Computed values

Q: What does r2SCAN meta-GGA give for the cadmium mercury zinc sulfide Cd₃HgZn₂S₆ in Cm, no. 8 (-1.2% uniaxial strain parallel to [100])?
A: The volume is 23 Å³ per atom.

Task: estimate the DFT (PBE) result for CoAgCu2 in C2/m.
Answer: N(E) within ~0.2 eV of E_F 0.859 states/eV per atom, mean carrier speed at the Fermi energy 3.000 10⁵ m/s, spin polarization P close to the Fermi level -60.35 % and maximum atom-resolved spin moment 1.593 μB

Measurements on CrN (cubic, Fm-3m) find a density of 6.14 g/cm³ (theoretical density).
Task: estimate the DFT (PBE) result for CrN in P-6m2.
Answer: density ρ 6.796 g/cm3, mean NN distance 2.019 Å, lattice parameter a 2.678 Å, unit-cell parameter c 2.596 Å and average nearest-neighbor distance at the 6-coordinate Cr site 2.019 Å

When GaSe (P-6m2) is measured, the volume is 24.14 Å³/atom (diffraction).
Task: estimate the PBE+D3(BJ) result for 2H ε-gallium selenide.
Answer: volume 24 Å³ per atom

Q: What does DFT (PBE) give for ordered Sc₀.₇₅Al₀.₂₅N in Pm-3m, no. 221?
A: The Voigt–Reuss–Hill shear modulus is 158.7 GPa, the VRH-averaged elastic modulus E is 378.0 GPa, the elastic stiffness constant C11 is 381.4 GPa, the elastic stiffness constant C12 is 115.0 GPa and the elastic stiffness constant C44 is 178.5 GPa.

Task: estimate the rVV10 result for WZr₃S₂Se₆ in P3m1, no. 156.
Answer: enthalpy of formation -1.0 eV/atom

Task: estimate the DFT (PBE) result for the tin cadmium selenide SnCd₂Se₃ in I4/mmm, no. 139.
Answer: calculated electronic band gap 0.0 eV

Task: estimate the DFT (PBEsol) result for ordered NaCl₀.₅Br₀.₅ in R-3m, no. 166.
Answer: calculated smallest direct gap 4.163 eV

Task: estimate the DFT (PBEsol) result for cooperite (platinum(II) sulfide).
Answer: elastic stiffness constant C33 326.6 GPa, elastic stiffness constant C44 28.29 GPa, Hill-averaged Poisson ratio 0.395, aggregate compressional wave velocity V_P 4.342 km/s, S-wave velocity of the polycrystalline material 1.810 km/s and Debye temperature derived from elastic moduli 231.2 K

Q: What does PET-OMAD-S (machine-learned potential) give for ZrTi₃Si₃Ge in Pm, no. 6?
A: The volume is 16 Å³ per atom.

Q: What does DFT (PBE) give for AgInBi2 in Immm (+1% biaxial strain in the (001) plane)?
A: The N(E) within ~0.2 eV of E_F is 0.507 states/eV per atom, the mean carrier speed at the Fermi energy is 8.283 10⁵ m/s and the avg. in-plane stress (+ = tension) is 0.444 GPa.

Q: What does DFT (PBE) give for an atomically thin sheet of VSSe (constrained to the MoSSe lattice)?
A: The magnetic moment per atom is 0.3 μ_B/atom.

Task: estimate the MACE-MPA-0 (machine-learned potential) result for BaCaZrTiO₆ in F-43m, no. 216.
Answer: volume 14 Å³ per atom

Q: What does SevenNet-0 (machine-learned potential) give for the barium tin lead oxide Ba₆SnPbO₂ in Fm-3m, no. 225?
A: The K_0 is 42 GPa.

Q: What does LDA (VWN) give for PdNi₅ intermetallic in P-6m2, no. 187?
A: The N(E) within ~0.2 eV of E_F is 2.096 states/eV per atom, the spin polarization P close to the Fermi level is -81.40 % and the maximum atom-resolved spin moment is 0.719 μB.

Q: What does PBE+D3(BJ) give for wurtzite AlP in P63mc (on the lattice of GaP)?
A: The harmonic average of the effective mass of holes over crystal directions is 0.448 m_0.

Q: What does DFT (PBEsol) give for Ni₆BSn₂ in P-62m, no. 189?
A: The volume is 12 Å³ per atom.

Task: estimate the PET-OMAD-S (machine-learned potential) result for H₂TiWO₆ in R3, no. 146.
Answer: volume 8 Å³ per atom

Task: estimate the PET-OMAD-S (machine-learned potential) result for lithium hexafluoroarsenate in R-3, no. 148 (-1% uniaxial strain parallel to [11-20]).
Answer: E_strain 0.101 meV atom⁻¹ and stress along the uniaxial loading direction (positive for tension) -0.280 GPa

Q: What does DFT (PBE) give for ordered Sn₀.₁₂₅Si₀.₈₇₅C in Pm, no. 6 (+6.75% shear, axes [010] and [001])?
A: The softest optical mode frequency at q = 0 (negative if unstable) is 119.8 cm-1, the direction-averaged optical dielectric constant is 7.588 and the mean long-wavelength refractive index is 2.755.

Q: What does DFT-LDA give for Ge₂Bi₂O₅ in P-3m1, no. 164 (remark: doubtful: it includes the strain energy of another functional's geometry)?
A: The enthalpy of formation is -1.0 eV/atom.

Task: estimate the revPBE result for scandium aluminate in R3c, no. 161.
Answer: harmonic average of the effective mass of holes over crystal directions 1.101 m_0

Q: What does rev-vdW-DF2 give for ScInN2 in R-3m?
A: The calculated electronic band gap is 1.0 eV.

Q: What does PBE+U give for ordered Cd₀.₅Zn₀.₅S in P3m1, no. 156 ((0001) in-plane biaxial strain of +3%, no out-of-plane cell relaxation)?
A: The calculated electronic band gap is 1.4 eV.